DFT results

With WC, we obtain for Ba3 S8 Sn2 Sr1 in C2, #5 (remark: doubtful: it includes the strain energy of another functional's geometry) an enthalpy of mixing ΔH_mix from the Ama2 end members Sr2SnS4 and Ba2SnS4 of -1.615 meV per atom.

Calculations on Au3 Nb1 in Pmmn, #59 with PBEsol yield a DOS within ~0.2 eV of E_F of 0.363 states/eV per atom, an arithmetic mean of the Voigt and Reuss shear moduli of 66.65 GPa, a Young's modulus (Voigt–Reuss–Hill average) of 179.6 GPa, a ν (Hill average) of 0.347, a longitudinal sound velocity v_l (polycrystalline) of 4.128 km/s and a polycrystalline transverse sound velocity of 1.996 km/s.

With r2SCAN+rVV10, we obtain for Cd1 Ge2 Se1 Te2 in P3m1, #156 (remark: without LO-TO splitting) an ω_max(Γ) of 177 cm⁻¹.

With r2SCAN+rVV10, we obtain for Fe1 Ni10 Pt1 in C2/m, #12 (-2.4% axial strain in the [010] direction) a net magnetic moment μ of 0.91 μB/atom.

When unstrained O1 Zn1 (P63mc) is measured, the volume is 11.90 Å³/atom (293 K, diffraction). With LDA, we obtain for O1 Zn1 in F-43m, #216 (-0.8% axial strain in the [110] direction) an atomic volume of 11.5 A^3/atom.

Calculations on Br1 F4 I3 Rb4 in Amm2, #38 with r2SCAN yield a static k value of 8.4.

With HSE06+D3(BJ), we obtain for Bi3 F4 O4 Sb1 in Cm, #8 an atomic volume of 14.4 A^3/atom.

Calculations on TiCdGa2 in P4/mmm with HSE06 yield a bulk modulus B_0 of 102 GPa.